DFT results

CdHgTe2 [P3m1], P3m1 order with 25% unlike pairs by DFT (LDA) (remark: doubtful: it includes the strain energy of another functional's geometry) => energy difference ΔE with respect to the P3m1 arrangement having 38% dissimilar-atom pairs -0.573 meV per atom
LiFeZr2F11 [C2/m] by DFT (r2SCAN) => highest spin magnetic moment among all atomic sites 3.720 Bohr magnetons
Sc8AlInN10 [R-3m] by DFT-PBEsol => calculated band-gap energy 0.2 eV
orthorhombic PbCoNaO₄ [#63] by DFT (r2SCAN) => highest spin magnetic moment among all atomic sites 2.900 Bohr magnetons
tetragonal lithium tantalate [#127] by DFT-PBE => calculated band-gap energy 2.4 eV; vs expt.: LiTaO3 (R3c): band gap 4.53 eV (powder, diffuse reflectance)
trigonal Pt₂HfSe₆ [#164], -1% axial strain in the [11̄00] direction by DFT (LDA) => density of electronic states g(E) within roughly 0.2 eV on either side of the Fermi level 0.143 states/eV per atom
monoclinic ordered Zr₀.₂₅Hf₀.₇₅Si₂ [#8], cell parameters taken from ZrTi₃Si₈ by DFT-PBEsol => density of electronic states g(E) within roughly 0.4 eV on either side of the Fermi level 0.216 states/eV per atom
cubic calcium magnesium oxide [#227] by DFT-PBEsol (remark: doubtful: it includes the strain energy of another functional's geometry) => energy difference ΔE with respect to the P4/mmm ordered configuration -69.70 meV per atom
tetragonal hafnium silicate [#109], cell parameters taken from HfTiO₄ by DFT-PBEsol => average nearest-neighbor distance 1.858 angstrom, average nearest-neighbor distance at the 6-coordinate Si site 1.917 angstrom
tetragonal sodium indate [#99] by DFT-PBE => mean atomic volume 15 Å^3/atom
cubic CuNi₆O₈ [#225] by PBE+U => mean atomic volume 10 Å^3/atom
rhombohedral ordered Sc₀.₅In₀.₅N [#166], -2.4% (0001) biaxial strain by PET-OMat-S (machine-learned potential) (remark: without LO-TO splitting) => top zone-centre optical mode 578 cm⁻¹